First-principles data

Compound & Space group & Case & Method & Cell volume per atom [Å3/atom] & measured \\
\hline
AlGa$_{3}$N$_{4}$ & Cm & - & GFN1-xTB (tight binding) & 13 & - \\
GdCo2Si2 & I4/mmm & +1.2% uniaxial strain along [001] & PBE & 15 & - \\
calcite-type ScBO3 & R-3c & - & PBE & 10 & volume 9.93 Å³/atom (diffraction) \\
θ-Al$_{2}$O$_{3}$ & C2/m & +1% [010] uniaxial strain & rigid-ion Morse (force field) & 9 & unstrained Al2O3 (C2/m): volume 9.37 Å³/atom (diffraction) \\
hcp K & - & - & AM05 & 63 & K (Im-3m): volume 71.77 Å³/atom (66 K, diffraction) \\
AlIn3P2As2 & Pm & - & PBEsol & 25 & - \\
AuInSn$_{2}$ & P4mm & (001) biaxial strain, ε = +1% & PET-OMAD-S (machine-learned potential) & 23 & - \\
InN$_{4}$Sc$_{2}$Y & P4mm & (001) biaxial strain, ε = -1.5% & r2SCAN & 12 & - \\